Calculated properties

We ran rSCAN on Hf2TiNbN4 (Pmn21) (-2% biaxial strain in the (001) plane) and found that its calculated E_gap is 0.0 eV. When MgCd5S6 (P31m) (ε_[0001] = +2%, uniaxial) is calculated with r²SCAN, the ⟨ε_⊥⟩ is -0.640 %. When GaB2Al3P6 (P31m) is calculated with GGA-PBEsol, the ρ_calc is 2.900 g/cm³, the average nearest-neighbor distance is 2.135 Å, the lattice parameter a is 6.244 Å, the c-axis lattice parameter is 6.073 Å and the average distance from the P site to the atoms in its nearest-neighbour shell is 2.129 Å. We ran RPBE on Pb4Te3Se (Pm-3m) (remark: doubtful: it includes the strain energy of another functional's geometry) and found that its E_form is -0.4 eV/atom. We ran PET-OMat-S (machine-learned potential) on CaMgAsBr (Pmm2) and found that its volume per atom is 33 Å^3/atom. We ran GGA-PBE on In2Ga2AlSb5 (R3m) (-0.75% biaxial strain in the (0001) plane) (remark: without LO-TO splitting) and found that its ω_max(Γ) is 303 cm-1. When Ga3NP2 (P3m1) is calculated with PET-OMat-S (machine-learned potential), the frequency of the lowest Γ-point optical mode (negative values denote imaginary frequencies) is 71.39 cm-1. We ran LAK on SrBi2TiO6 (R32) and found that its E_form is -2.1 eV/atom. We ran GGA-PBE on InAu2Sb (P-6m2) and found that its density of states within about 0.2 eV of the Fermi energy is 0.361 states/eV per atom, its average band velocity magnitude at E_F is 9.379 10⁵ m/s, its orientationally averaged unscreened plasma frequency is 6.282 eV, its ω_p (basal plane) is 6.579 eV, its bare c-axis plasma frequency ω_p,c is 5.643 eV and its direction-averaged ρλ is 12.81 10⁻¹⁶ Ω m². We ran LDA+U on MgZnO2 (P4/mmm) ((001) biaxial strain, ε = +3%) and found that its frequency of the lowest Γ-point optical mode (negative values denote imaginary frequencies) is 161.6 cm-1. When Cd3S2Se (P-3m1) is calculated with r²SCAN, the Voigt–Reuss–Hill shear modulus is 36.76 GPa, the modulus of elasticity (Hill average) is 95.31 GPa, the second-order elastic constant C11 is 126.2 GPa, the second-order elastic constant C12 is 53.50 GPa and the second-order elastic constant C13 is 54.42 GPa. We ran GGA-PBEsol on TaNbO5 (C2/m) (-1.2% uniaxial strain along [010]) and found that its calculated direct band gap is 2.308 eV. We ran r²SCAN on Ta2Nb3C2N3 (Amm2) and found that its lattice parameter a is 2.868 Å, its b lattice parameter is 2.994 Å, its c-axis lattice parameter is 25.85 Å, its ρ_calc is 10.57 g/cm³, its average nearest-neighbor distance is 2.230 Å and its d_min(N–first shell) is 2.197 Å. When ZnGeO2 (Cmc21) (at 3 GPa) is calculated with rev-vdW-DF2, the maximum distance from Ge to its first-shell neighbors is 1.890 Å and the relative change in volume ΔV/V_0 is -3.060 %. When ZrPt3Se8 (P2/m) is calculated with vdW-DF (remark: doubtful: it relaxed to a cell whose proportions differ from the given one's by over 8%), the calculated E_gap is 0.2 eV. We ran SevenNet-l3i5 (machine-learned potential) on Al3As2Sb (C222_1) and found that its Voigt–Reuss–Hill shear modulus is 26.04 GPa, its modulus of elasticity (Hill average) is 68.30 GPa, its maximum phonon frequency at Γ (simulation cell) is 342.4 cm-1, its ΔE relative to the I-4m2 configuration is 2.993 meV per atom, its Poisson's ratio (Voigt–Reuss–Hill average) is 0.311 and its Vickers hardness H_V from an empirical formula is 3.933 GPa. When In3PAs2 (I-4m2) is calculated with GGA-PBEsol, the volume per atom is 27 Å^3/atom. We ran r2SCAN+D4 on Cs5Ag3 (P3m1) (remark: doubtful: it includes the strain energy of another functional's geometry) and found that its E_form is 0.2 eV/atom. When Zn5STe4 (R3m) is calculated with GGA-PBEsol, the E_form is -0.4 eV/atom. When Bi2Se3 (R-3m) is calculated with PET-OMat-S (machine-learned potential), the volume per atom is 28 Å^3/atom. When it is measured, the volume is 28.38 Å³/atom (diffraction). When H2CoO2 (P-3m1) ((0001) biaxial strain, ε = -0.8%) is calculated with rev-vdW-DF2, the net spin moment is 0.6 μB/atom. We ran WC on Co3NiSi4 (R3) (-3% biaxial strain in the (0001) plane) and found that its volume per atom is 10 Å^3/atom. We ran GGA-PBEsol on BiF3 (Pm-3m) and found that its CBM effective mass is 0.43 m0. We ran PET-MAD-S 1.6 (machine-learned potential) on Ge9C (Cm) and found that its frequency of the lowest Γ-point optical mode (negative values denote imaginary frequencies) is 74.51 cm-1. We ran GGA-PBEsol on Ga4Al2P5As (Pmm2) (at 1 GPa) and found that its maximum distance from Ga to its first-shell neighbors is 2.415 Å and its relative change in volume ΔV/V_0 is -1.162 %. When Fe2Ga (Cmmm) is calculated with GGA-PBEsol, the density of states within about 0.4 eV of the Fermi energy is 0.844 states/eV per atom and the highest spin moment of any atom is 1.963 μB. When Mg3Zn5O8 (Pm) is calculated with rigid-ion Morse (force field), the volume per atom is 12 Å^3/atom. When 4H-SiC (-1.5% (10-10) biaxial strain, out-of-plane dimension fixed) is calculated with Vashishta (force field), the ΔE vs. the undeformed cell is 7.814 meV per atom and the avg. in-plane stress (+ = tension) is -8.386 GPa. When Ba2TiSnO6 (Pmm2) is calculated with HSE, the calculated E_gap is 3.7 eV. When K2AgF4 (I4/mmm) is calculated with GGA-PBEsol, the E_form is -2.1 eV/atom. We ran r2SCAN+rVV10 on Cs2PbSnI6 (P4/mmm) and found that its CBM effective mass is 0.13 m0. When AlB2-type NbB2 (P6/mmm) is calculated with GGA-PBEsol, the density of states within about 0.2 eV of the Fermi energy is 0.332 states/eV per atom and the average band velocity magnitude at E_F is 8.303 10⁵ m/s.